Computed values

formula & space group & system & functional & remark & result & experiment \\
\hline
Zr2NbAl & Cmcm & (001) surface & DFT-r2SCAN & - & surface energy 1.92 J/m² & - \\
Cd$_{4}$MgTe$_{5}$ & I$\bar{4}$m2 & - & r2SCAN+rVV10 & - & bulk modulus 42 GPa & - \\
TiTaNb2C2N2 & R-3m & - & DFT-r2SCAN & - & volume 10.7 Å³ per atom & - \\
HfN & P6$_{3}$/mmc & - & r2SCAN, from the optical spectrum & - & plasma energy of the free electrons 5.21 eV & HfN (Fm-3m): plasma energy 7.3 eV (film, 295 K, Drude-Lorentz fit to published optical spectra) \\
Nb$_{8}$Ta$_{4}$ZrHf$_{2}$ & I4/m & - & DFT-r2SCAN & - & formation energy 0.04 eV per atom & - \\
TiC$_{2}$(10$\bar{1}$) & C2/c & - & DFT-r2SCAN & - & surface energy 0.55 J/m² & - \\
ScHfTiN3 & P3m1 & spin-orbit: if heavy & the Boltzmann equation for a metal (on r2SCAN's electron-phonon coupling, with PBEsol's spin-orbit correction) & - & phonon-limited resistivity at 300 K in r2SCAN, with any correction for spin-orbit coupling 28.97 μΩ cm; phonon-limited resistivity at 300 K along the best direction in r2SCAN, with any correction for spin-orbit coupling 26.20 μΩ cm; ratio of the highest to the lowest resistivity by direction in r2SCAN, with any correction for spin-orbit coupling 1.40; mean free path of electrons at 300 K in r2SCAN, with any correction for spin-orbit coupling 4.8 nm; Drude lifetime of the electrons at 300 K in r2SCAN, with any correction for spin-orbit coupling 6.6 fs; resistivity at 300 K of a square wire 8 nm wide in r2SCAN, with any correction for spin-orbit coupling 38.2 μΩ cm & - \\
La2AuGe3 & Imm2 & - & DFT-r2SCAN & - & net magnetic moment 0.00 μB per atom & - \\
Sc$_{6}$MgSiO$_{12}$ & R$\bar{3}$ & - & DFT-r2SCAN & - & volume 11.1 Å³ per atom & - \\
Al$_{7}$Ag$_{6}$O$_{12}$ & P$\bar{3}$1m & - & DFT-r2SCAN & - & volume 10.9 Å³ per atom & - \\
BeGe4O9 & C2/m & - & DFT-HSE06 & - & formation energy -1.85 eV per atom & - \\
YScO3 & Ibca & - & DFT-r2SCAN & - & formation energy -3.83 eV per atom & - \\
NbBeTe & Cmcm & - & DFT-r2SCAN & - & resistivity at 300 K of a square wire 8 nm wide in r2SCAN 46.0 μΩ cm & - \\
SbTeI & Pnma & carriers: electrons & HSE06 with spin-orbit coupling where it matters, over all directions & - & mean electron effective mass 0.44 electron masses & - \\
AlLiB$_{4}$ & P6/mmm & - & DFT-r2SCAN & - & formation energy -0.15 eV per atom & - \\
Ni$_{2}$Co$_{3}$Fe$_{3}$ & P4mm & - & DFT-r2SCAN & - & bulk modulus 201 GPa & - \\
ZrPbO$_{3}$ & R3m & - & DFT-HSE06 & - & net magnetic moment 0.00 μB per atom & - \\
TiO$_{2}$(B) & - & (110)-oriented surface & DFT-r2SCAN & - & surface energy 0.78 J/m² & TiO2 (rutile, P42/mnm): mean surface energy 2.2 J/m² (calorimetry) \\
Ti$_{2}$H$_{3}$Se & P$\bar{3}$m1 & - & DFT-r2SCAN & the magnetic order is undecided & largest atomic moment 0.10 μB; magnetisation 0.02 T; size of the spin polarisation at Fermi level 20 %; lead of parallel spins over the best other order 2 meV per magnetic atom & - \\
Zn$_{5}$OS$_{4}$ & I$\bar{4}$ & - & r2SCAN+rVV10 & - & density 4.47 g/cm³; energy above competing phases 39 meV/atom; cohesive energy 3.43 eV/atom & - \\
NaScS2 & R-3m & - & G₀W₀@r2SCAN, with spin-orbit coupling where it matters, at 300 K & - & density-of-states mass of the electrons by G0W0 1.86 mₑ & - \\
CuNi$_{3}$ & Pm$\bar{3}$m & - & DFT-r2SCAN & - & width of the hyperbolic range of photon energy 0.00 eV; chroma C* 4; lightness L* 84; redness a* 2; yellowness b* 4; least plasma energy over polarisations 6.53 eV & - \\
Al$_{7}$CuLiO$_{14}$H$_{5}$ & R3m & - & DFT-HSE06 & - & theoretical band gap 4.08 eV & - \\
Rb7Hf2Re3O12(BO3)4 & P3 & - & DFT-HSE06 & - & theoretical least direct gap 1.33 eV & - \\